{"formula": "AlInO3", "sg": "C2/m, No. 12", "xc": "DFT (r2SCAN)", "energy of formation [eV/atom]": -2.5}
{"formula": "wurtzite boron monophosphide", "xc": "hybrid DFT (HSE06)", "energy of formation [eV/atom]": -0.5, "observed": "BP (F-43m): formation enthalpy -115.5 kJ/mol (298 K, fluorine combustion calorimetry)"}
{"formula": "C15 LaOs2", "case": "spin polarization neglected", "xc": "DFT (r2SCAN)", "energy of formation [eV/atom]": 0.0}
{"formula": "WO(P2O7)", "sg": "C2/m", "xc": "r2SCAN+rVV10", "energy of formation [eV/atom]": -2.3}
{"formula": "BaCoGa6", "sg": "P4/mmm, No. 123", "xc": "DFT (PBEsol)", "energy of formation [eV/atom]": -0.3}
{"formula": "Au4Hf3Sn4", "sg": "Pmn2_1, No. 31", "xc": "DFT (r2SCAN)", "energy of formation [eV/atom]": -0.3}
{"formula": "Cu2Ni2SnZn3", "sg": "R-3m, No. 166", "xc": "hybrid DFT (HSE06)", "energy of formation [eV/atom]": -0.2}
{"formula": "GeNb2Te4", "sg": "P2/m, No. 10", "xc": "r2SCAN+rVV10", "energy of formation [eV/atom]": -0.5}
{"formula": "As16Cd7Mo", "sg": "I222, No. 23", "xc": "r2SCAN+rVV10", "energy of formation [eV/atom]": 0.0}
{"formula": "NaZr2N3", "sg": "P63/mmc", "xc": "DFT (r2SCAN)", "energy of formation [eV/atom]": -1.6}
{"formula": "MgMo9Zn7Al18Ge", "sg": "P1", "xc": "DFT (r2SCAN)", "energy of formation [eV/atom]": -0.3}
{"formula": "Hf2N3Sn4Ti3", "sg": "R3m, No. 160", "xc": "DFT (r2SCAN)", "energy of formation [eV/atom]": -1.0}
{"formula": "C16H17O2N", "sg": "P2_1, No. 4", "xc": "r2SCAN+D4", "energy of formation [eV/atom]": -0.1}
{"formula": "BiCuF8", "sg": "P-1", "xc": "HSE06+D3", "energy of formation [eV/atom]": -1.6}
{"formula": "SrBiO3", "sg": "P21/c", "xc": "DFT (r2SCAN)", "energy of formation [eV/atom]": -2.0}
{"formula": "Zr2Pb", "sg": "P63/mmc", "xc": "DFT (r2SCAN)", "energy of formation [eV/atom]": -0.3}
{"formula": "PaF5", "sg": "Cmcm", "xc": "r2SCAN+rVV10", "energy of formation [eV/atom]": -3.9}
{"formula": "RhS3Sb", "sg": "Pnma, No. 62", "xc": "HSE06+D3", "energy of formation [eV/atom]": -0.6}
{"formula": "FeLaMgO6Sr", "sg": "R3, No. 146", "xc": "r2SCAN+rVV10", "energy of formation [eV/atom]": -2.8}
{"formula": "Bi2F4O", "sg": "Cmcm, No. 63", "xc": "r2SCAN+rVV10", "energy of formation [eV/atom]": -2.3}
{"formula": "AgBeGaO3", "sg": "R3m, No. 160", "xc": "DFT (r2SCAN)", "energy of formation [eV/atom]": -1.9}
{"formula": "Sc3PdAl2", "sg": "Fd-3m", "xc": "DFT (r2SCAN)", "energy of formation [eV/atom]": -0.6}
{"formula": "LaMo5O72UY35", "sg": "P1, No. 1", "xc": "DFT (r2SCAN)", "energy of formation [eV/atom]": -3.6}
{"formula": "BaCdO", "sg": "P4/nmm", "xc": "DFT (r2SCAN)", "energy of formation [eV/atom]": -1.7}
{"formula": "CsRhAuGe2", "sg": "F222", "xc": "DFT (r2SCAN)", "energy of formation [eV/atom]": -0.3}
{"formula": "AlNb2N3", "sg": "P63/mmc", "xc": "DFT (r2SCAN)", "energy of formation [eV/atom]": -1.4}
{"formula": "Cd(OH)F (cadmium hydroxide fluoride)", "sg": "P-3m1, No. 164", "xc": "r2SCAN+rVV10", "energy of formation [eV/atom]": -1.6}
{"formula": "B2 MgPd", "xc": "DFT (r2SCAN)", "energy of formation [eV/atom]": -0.7}
{"formula": "Ba3O6U", "sg": "R-3, No. 148", "xc": "r2SCAN+rVV10", "energy of formation [eV/atom]": -3.3, "observed": "Ba3O6U (phase not stated): formation enthalpy -3210.4 kJ/mol (298.15 K, solution calorimetry)"}
{"formula": "Cs2Li2SiO4", "sg": "P-1", "xc": "DFT (r2SCAN)", "energy of formation [eV/atom]": -2.4}
{"formula": "PbSb2SnTe2", "sg": "P3m1, No. 156", "xc": "r2SCAN+rVV10", "energy of formation [eV/atom]": -0.2}
{"formula": "KMg16Zn15Te31Br", "sg": "Cm", "xc": "HSEsol", "energy of formation [eV/atom]": -0.8}